Computed values

Formula  Symmetry  Method  Remark  Computed electronic band gap [eV]  experiment
K4Ti4OBr12  C2/m  r²SCAN+U+rVV10  -  1.30  -
Rb4GeSiS6  Cm  r²SCAN+rVV10  -  2.78  -
calcium zinc oxysulfide  P63mc  GW (G₀W₀@r²SCAN)  -  4.56  optical gap = 4.5 eV (the peak of the host exciton's band, not its onset, at 10 K, by luminescence excitation spectroscopy, on a powder)
Ba3MgSi2O8  P-3  HSE06 hybrid DFT  -  6.61  -
TlAg2CrCl8  P2/m  r²SCAN+U+rVV10  -  0.59  -
KTl4F5  I4/m  HSE06 hybrid DFT  -  3.92  -
Nb3P6TeO24  R3  HSE06 hybrid DFT  -  1.12  -
Na3Ce2USe6  C2/m  HSE06 hybrid DFT  -  1.09  -
CaNi2Sn  Pmma  r2SCAN meta-GGA  -  0.00  -
syngenite K2Ca(SO4)2·H2O  -  HSE06 hybrid DFT  -  7.45  -
ScHfN2  P63/mmc  HSE06 hybrid DFT  -  0.00  -
Fr2Au2P2Se6  C2/m  r²SCAN+rVV10  -  1.32  -
CsTlPdBr4  Pmmm  HSE06 hybrid DFT  -  2.30  -
La2CuTe4  P21/m  HSE06 hybrid DFT  -  0.00  -
Ce2NpZrN4  P2/m  HSE06 hybrid DFT  -  0.00  -
NaTl2IrCl6  Fm-3m  HSE06 hybrid DFT  -  3.11  -
Na3DyBi2S6  C2/m  HSE06 hybrid DFT  4f levels left out  2.77  -
LaMgPt2  R-3m  r2SCAN meta-GGA  -  0.00  -
Zr4Te5Se  C2/m  HSE06 hybrid DFT  -  0.00  -
K2HgBr2F2  I4/mmm  HSE06 hybrid DFT  -  3.28  -
LiWSbO6  Pbcn  HSE06 hybrid DFT  -  4.23  -
Li2Ba2US5  C2/m  HSE06 hybrid DFT  -  2.27  -
NbMnGe  P4/nmm  r2SCAN meta-GGA  -  0.00  -
Gd(SH)S  P21/m  HSE06 hybrid DFT  -  3.09  -